Computed values

PbSnLi$_{8}$O$_{8}$ in No. 38 by evGW@r2SCAN => calculated direct gap E$_{g}$,dir 4.871 eV
Ir$_{7}$Nb$_{5}$ in No. 25, uniaxially strained by +1.2% along [010] by DFT-r2SCAN => lattice parameter along the a axis 2.816 Å, b-axis lattice constant 13.88 Å, unit-cell edge length c 4.818 Å, volumetric mass density 15.97 g/cm3, ⟨d$_{NN}$⟩ 2.749 Å, minimum first-shell distance around Ir 2.724 Å
SnLa$_{2}$Br$_{2}$ in No. 166 by optPBE-vdW => V/N 36.8 A^3/atom
bcc Sn in No. 229 by DFT-HSE06 => density of electronic states g(E) within roughly 0.2 eV on either side of the Fermi level 0.512 states/eV per atom, avg. Fermi velocity v$_{F}$ 16.64 10⁵ m/s
MoVHf$_{2}$N$_{2}$ in No. 38 by PET-OMat-S (machine-learned potential) (remark: without LO-TO splitting) => highest phonon wavenumber at q = 0 (without LO–TO splitting) 594 cm⁻¹
MgIn2SiN4 in I-42m, +1.6% biaxial strain in the (001) plane by MACE-MPA-0+D3(BJ) (machine-learned potential) => V/N 13.0 A^3/atom
Nb2Ta4Mo3 in P-3m1 by DFT-HSE06 => density of electronic states g(E) within roughly 0.2 eV on either side of the Fermi level 0.699 states/eV per atom
FeCo9Pt2 in P3m1, +3% biaxial strain in the (11-20) plane by MACE-MPA-0 (machine-learned potential) => V/N 12.6 A^3/atom
BiTh in No. 166 by DFT-PBEsol => density of electronic states g(E) within roughly 0.4 eV on either side of the Fermi level 1.129 states/eV per atom
D022 Al$_{3}$V by DFT-PBEsol => density of electronic states g(E) within roughly 0.2 eV on either side of the Fermi level 0.255 states/eV per atom, avg. Fermi velocity v$_{F}$ 1.997 10⁵ m/s
Ir$_{6}$WMoGe$_{8}$ in No. 146, pressurized to 4 GPa by DFT-PBEsol => density of electronic states g(E) within roughly 0.4 eV on either side of the Fermi level 0.511 states/eV per atom
TiCo2Sn in P4/mmm, -1% biaxial strain in the (001) plane by MACE-MPA-0 (machine-learned potential) => V/N 14.0 A^3/atom; vs measured: unstrained TiCo2Sn (Fm-3m): volume = 13.96 Å³/atom (diffraction)
CuPd$_{2}$Pt$_{3}$ in No. 164, pressurized to 6 GPa by DFT-r2SCAN => V/N 14.3 A^3/atom
WPtSe$_{4}$ in No. 166 by DFT-HSE06 => calculated band gap 0.00 eV
V$_{2}$Zr$_{2}$S$_{7}$Se in No. 8 by MACE-MPA-0 (machine-learned potential) => Hill-averaged shear modulus G$_{H}$ 20.31 GPa, Hill Young's modulus E$_{H}$ 51.44 GPa, Poisson's ratio ν$_{H}$ in the Hill approximation 0.266, speed of sound (longitudinal, polycrystalline) 4.084 km/s, aggregate shear-wave velocity V$_{S}$ 2.304 km/s, Debye temperature derived from elastic moduli 275.4 K
DyNaO$_{2}$ in No. 166 by DFT-PBEsol => E$_{f}$ -2.80 eV atom⁻¹